Calculated properties

crystal, space group, system, theory, remark, result, measured
S₂SiTi, Pmm2, uniaxially strained by +1.5% along [100], DFT (LDA), -, density of states at the Fermi level 0.199 states/eV per atom; Fermi velocity averaged over the Fermi surface 4.264 10⁵ m/s; stress along the uniaxial loading direction (positive for tension) 1.767 GPa, -
TiO2, P3221, -, Buckingham (force field), -, lowest zone-centre optic mode frequency (negative when imaginary) 55.95 cm-1, -
B1 ClLi, -, +2% (001) biaxial strain, DFT-r2SCAN, -, crystallographic density Dx 2.094 g/cm3, unstrained ClLi (Fm-3m): density = 2.1 g/cm³ (given as relative density)
ordered InGa₀.₅Al₀.₅S₃, R3, -, PBE+D2, -, conduction-band effective mass 0.09 m₀, -
A15 AuTa₃, -, -3% (110) biaxial strain, DFT-PBEsol, doubtful, total energy per atom referenced to zero strain 31.35 meV atom⁻¹, -
AuI₄Tl, P2₁/c, +1.5% (001) biaxial strain, rev-vdW-DF2, -, unit-cell parameter a 8.376 Å; b 4.930 Å; length of lattice vector c 13.76 Å; crystallographic density Dx 6.318 g/cm3; mean nearest-neighbour distance 2.806 Å; minimum first-shell distance around I 2.661 Å, -
AlAuSe₂, Pmn2₁, "+2.4% [100] uniaxial strain, lateral dimensions fixed", PBE0@PBE, -, calculated band gap 1.75 eV, -
CO₄Si, P2, -1.2% (010) biaxial strain, DFT-PBEsol, -, total energy per atom referenced to zero strain 2.437 meV atom⁻¹; direction-averaged in-plane stress σip (positive for tension) -3.404 GPa, -
B1 BrK, -, -, PBE+D3(BJ), -, atomic volume 35.3 A^3/atom, volume = 35.94 Å³/atom (diffraction)
O₁₀Ta₃V, Pm, "(001)-plane biaxial strain: +1.6%, cell clamped out of plane", DFT-PBEsol, doubtful, total energy per atom referenced to zero strain 7.596 meV atom⁻¹, -
C₂SiW, P6₃mc, -, SevenNet-0 (machine-learned potential), -, B0 231 GPa, -
ordered NiGe₀.₅Si₀.₅, Pmc2₁, -, PET-OMat-S (machine-learned potential), -, enthalpy of formation -0.36 eV per atom, -
HfZrTi2Si4, Pmmm, -, PET-MAD-S 1.6 (machine-learned potential), -, lowest zone-centre optic mode frequency (negative when imaginary) -56.16 cm-1, -
HfMoO₅, C2/m, uniaxially strained by -0.8% along [100], DFT-PBE, -, atomic volume 14.7 A^3/atom, -
O₂PbSn, P4/nmm, -0.8% (001) biaxial strain, PET-OMAD-S+D3(BJ) (machine-learned potential), -, lowest zone-centre optic mode frequency (negative when imaginary) 45.09 cm-1, -
tetrataenite (FeNi), -, -, RPBE, -, magnetic moment 1.64 Bohr magnetons per atom, "Fe0.5Ni0.5 (alloy, Fm-3m): saturation moment per atom = 1.65 μB (magnetisation)"
Al₃PtRu₄Ti₂, R3m, uniaxially strained by -1.5% along [0001], r2SCAN+rVV10, -, N(E) within ~0.2 eV of EF 0.321 states/eV per atom; total energy per atom referenced to zero strain 3.104 meV atom⁻¹; stress along the uniaxial loading direction (positive for tension) -4.777 GPa, -
CoNi₄Si₁₀, I4/m, at p = 5 GPa, DFT (LDA), -, atomic volume 12.3 A^3/atom, -
w-BN, -, uniaxially strained by -1.5% along [112̄0], DFT-PBEsol, without LO-TO splitting, top zone-centre optical mode 1126 cm-1, "unstrained BN (hexagonal, P63/mmc): highest zone-centre phonon = 1370 cm⁻¹ (Lorentz oscillator parameters from literature infrared data)"
AlB₇N₈, Cm, +3% (001) biaxial strain, GFN1-xTB (tight binding), -, total energy per atom referenced to zero strain 26.85 meV atom⁻¹; direction-averaged in-plane stress σip (positive for tension) 20.91 GPa, -
Hf₂NbSi₄Zr, Pmmm, at the lattice parameters of ZrNbMo₂Si₄, DFT-PBE, -, N(E) within ~0.2 eV of EF 0.501 states/eV per atom, -
BiKO₆Ti₂, Fm3̄m, at p = 2 GPa, GLLB-SC, doubtful, mh* (harmonic average over directions) 1.635 m₀, -
S₂ScTa, P3̄m1, "(112̄0)-plane biaxial strain: +4.5%, cell clamped out of plane", DFT-PBE, -, total energy per atom referenced to zero strain 60.35 meV atom⁻¹; direction-averaged in-plane stress σip (positive for tension) 12.16 GPa, -
ordered Zr₀.₅Ti₀.₅S₃, -, "2D sheet, isotropic in-plane strain of +4.5%", DFT (LDA), doubtful, VBM depth below vacuum 6.04 eV, -